Computed values

## ordered GaP₀.₈As₀.₂ in R3m, no. 160, at a pressure of 2 GPa
PBEsol results
volume: 20.2 Å³ per atom

## AuAg₂ in I4/mmm, no. 139
EAM (force field) results
volume: 17.2 Å³ per atom

## Si2P2O in Cmc21
PBE results
volume: 19.0 Å³ per atom

## Ti₂GeO₆ in C222, no. 21
MACE-MPA-0 (machine-learned potential) results
volume: 19.2 Å³ per atom

## Si₆GeSn₅ in P3m1, no. 156, -3% biaxial strain parallel to (0001)
PET-OMat-S+D3(BJ) (machine-learned potential) results
volume: 24.9 Å³ per atom

## gamma''-Ni₃Nb
PBE results
volume: 12.4 Å³ per atom
experiment: volume 12.14 Å³/atom (diffraction)

## α-quartz SiO2 in P3221, -1% uniaxial strain along [11-20]
non-SCC DFTB (tight binding) results
volume: 12.2 Å³ per atom
experiment: unstrained SiO2 (P3221): volume 12.55 Å³/atom (diffraction)

## Ag₂Cu₃NiSn₂ in R3m, no. 160, at a pressure of 3 GPa
MACE-MPA-0 (machine-learned potential) results
volume: 15.5 Å³ per atom

## CaGa₂HfO₆ in R3̄, no. 148, at a pressure of 3 GPa
MACE-MPA-0+D3(BJ) (machine-learned potential) results
volume: 12.7 Å³ per atom

## CsCl-type LaZn in Pm-3m, -2% biaxial strain in the (111) plane
PET-OMAD-S (machine-learned potential) results
volume: 24.2 Å³ per atom
experiment: unstrained LaZn (Pm-3m): volume 26.37 Å³/atom (diffraction)

## ordered W₀.₂₅Mo₀.₇₅Te₂ in P6̄m2, no. 187, uniaxially strained by -3% along [112̄0]
rVV10 results
volume: 26.1 Å³ per atom

## AuZnP₃ in C2/m, no. 12, uniaxially strained by -3% along [100]
SevenNet-0 (machine-learned potential) results
volume: 18.8 Å³ per atom

## Co₃PdSi₄ in R3, no. 146, +1% biaxial strain parallel to (101̄0)
PET-OMat-S (machine-learned potential) results
volume: 11.8 Å³ per atom

## Pb₅C₃Ge₂ in P3m1, no. 156
PBEsol results
volume: 22.7 Å³ per atom

## Ta₄FeTe₄Se₄ in F4̄3m, no. 216
MACE-MPA-0 (machine-learned potential) results
remark: not the ground state
volume: 24.9 Å³ per atom

## SnHfO₂S in P4/mmm, no. 123, at a pressure of 4 GPa
r²SCAN results
volume: 16.6 Å³ per atom